First-principles data

cubic Cs2AgRhF6 (Fm-3m) / r²SCAN / median optical transition energy 10.12 eV
tetragonal Mn3FeCo4 (P4/mmm) / PBEsol (remark: without LO-TO splitting) / top zone-centre optical mode 314 1/cm
trigonal InGaAlN3 (P3m1) / r²SCAN / ρ_calc 5.649 g/cm3 / mean nearest-neighbour distance 1.941 Å / lattice parameter along the a axis 3.263 Å / cell length c 8.082 Å / mean distance between the nitrogen site and the 4 closest atoms 2.009 Å
trigonal Pb3Nb2ZrO9 (P-3m1) / PBEsol / density of states N(E) averaged over approximately EF ± 0.4 eV 0.341 states/eV per atom
tetragonal BaCuGa3 (I4mm) / PET-OMat-S (machine-learned potential) / average volume per atom 22 Å³/atom
LiNbO3-type TiMnO3, -1.6% biaxial strain in the (0001) plane / PBEsol / average volume per atom 10 Å³/atom [measured: unstrained TiMnO3 (R-3): volume 10.89 Å³/atom (diffraction)]
NiCr2SnO6 (R3) / BEEF-vdW (remark: doubtful) / direction-averaged hole mass mh (harmonic mean) 3.290 m_e
cubic AsSb (Fm-3m) / HSE12s (remark: doubtful: the k-mesh, or the interpolation on it, may be too coarse) / density of states N(E) averaged over approximately EF ± 0.2 eV 0.198 states/eV per atom / ⟨vF⟩ 7.070 10⁵ m/s